Task: estimate the WC result for Pb3S2Se [#164] (-2% (0001) biaxial strain).
Answer: volume 26.5 Å³ per atom

Task: estimate the PBEsol+D3 result for wurtzite ZnS [#186].
Answer: volume 18.7 Å³ per atom
When it is measured, the volume is 19.81 Å³/atom (diffraction).

Q: What does DFT (PBE) give for Zr3Ta3Pb4 [#38]?
A: The volume is 22.4 Å³ per atom.

Q: What does DFT (PBEsol) give for HfTi3O8 [#3]?
A: The volume is 10.6 Å³ per atom.

Q: What does DFT-LDA give for WMoP2I2 [#187]?
A: The volume is 19.6 Å³ per atom.

Task: estimate the r2SCAN meta-GGA result for Na2TaNbO6 [#225].
Answer: volume 12.3 Å³ per atom

Task: estimate the DFT (PBE) result for TiW2 [#65] (+1.5% (001) biaxial strain).
Answer: volume 16.3 Å³ per atom

Task: estimate the LAK result for RuCoIr2Si8 [#10].
Answer: volume 14.6 Å³ per atom

Task: estimate the DFT (PBEsol) result for AgIn4 [#139].
Answer: volume 23.2 Å³ per atom

Q: What does SevenNet-0 (machine-learned potential) give for Sr2RuNbO6 [#123] ([001] axis strained uniaxially by +2%)?
A: The volume is 13.3 Å³ per atom.

Task: estimate the DFT (PBEsol) result for CaCl2-type CaBr2 [Pnnm].
Answer: volume 32.0 Å³ per atom
Experiment gives it a volume of 32.74 Å³/atom (diffraction).

Q: What does MACE-MPA-0 (machine-learned potential) give for TiSiO4 [#5] (+0.5% (001) biaxial strain)?
A: The volume is 19.7 Å³ per atom.

Task: estimate the r2SCAN meta-GGA result for IrPdSi2 [#31].
Answer: volume 14.5 Å³ per atom

Q: What does MEAM (force field) give for PdCo3 [#166] (-0.75% (0001) biaxial strain)?
A: The volume is 12.0 Å³ per atom.

Task: estimate the MACE-MPA-0 (machine-learned potential) result for MgZnO2 [#42].
Answer: volume 12.3 Å³ per atom

Task: estimate the DFT (PBE) result for Heusler LaAg2In (+0.75% (110) biaxial strain).
Answer: volume 24.0 Å³ per atom
In experiments on unstrained LaAg2In (Fm-3m), the volume is 22.90 Å³/atom (diffraction).

Task: estimate the DFT-LDA result for SnSi3 [#115].
Answer: volume 22.7 Å³ per atom

Q: What does DFT-LDA give for TaMo2ReS8 [#10] (external pressure of 1.5 GPa)?
A: The volume is 16.3 Å³ per atom.

Task: estimate the DFT-LDA result for chalcopyrite MgSiAs2 [I-42d].
Answer: volume 22.9 Å³ per atom

Task: estimate the MACE-MPA-0+D3(BJ) (machine-learned potential) result for GeZr3O8 [C222].
Answer: volume 13.7 Å³ per atom
Experiment gives GeZr3O8 (I-42m) a volume of 10.91 Å³/atom (diffraction).

Q: What does rev-vdW-DF2 give for Hf2MoRu3Si3 [#38]?
A: The volume is 15.1 Å³ per atom.

Task: estimate the DFT (PBEsol) result for Ba2MnVSb4 [#119] (-1.5% (001) biaxial strain) (remark: not the ground state; doubtful).
Answer: volume 28.4 Å³ per atom

Q: What does GFN1-xTB (tight binding) give for NbWSe4 [P-6m2]?
A: The volume is 18.3 Å³ per atom.

Q: What does r2SCAN meta-GGA give for KYSn2O6 [#38] (external pressure of 5 GPa)?
A: The volume is 12.8 Å³ per atom.